Computed values

At the optB88-vdW level, the (101) surface plane of Ir<sub>4</sub>Sc<sub>2</sub>Mg<sub>2</sub>B [I4/mmm, #139] (18.7 Å thick layer) shows a work function of 4.31 eV.
According to HSE06, tellurium incorporated on the gallium sublattice in wolframite-type gallium tantalate (site fraction 1/4) has a calculated widest gap near the Fermi level of 3.130 eV and a calculated gap between filled and empty levels of 0.000 eV. As measured, undoped GaTaO4 (P2/c) has a band gap of 4.61 eV (powder, diffuse reflectance).
At the rev-vdW-DF2 level, a sheet of VSn2Se6 [C2/m] (1 layer) shows a formation energy of -0.31 eV per atom.
According to r²SCAN, a neutral oxygen vacancy (site 1 of 3) in WMnSr<sub>2</sub>O<sub>6</sub> [P2<sub>1</sub>/c, #14] (supercell of 40 atoms) (remark: not the ground state) has a mean outward shift of the defect site's first shell of neighbours of 0.033 Å and a largest shift of a host atom of 0.181 Å.
According to vdW-DF3-opt1, LaSn [P21/m] has a volume of 31.1 Å³ per atom.
At the PBEsol level, phosphorus incorporated on the oxygen sublattice in NiAs-type barium monoxide [P6<sub>3</sub>/mmc, #194] (site fraction 1/24) shows a net spin moment of the cell of 1 μB.
At the HISS level, the (110) surface plane of AlCo<sub>2</sub>Ta [Fm-3m, #225] (4.2 Å thick layer) (remark: doubtful) shows a calculated band gap of 0.35 eV.
According to HISS, the (001) surface plane of Ti<sub>2</sub>Ge [I4/mmm, #139] (21.4 Å thick layer) has a calculated band gap of 0.00 eV.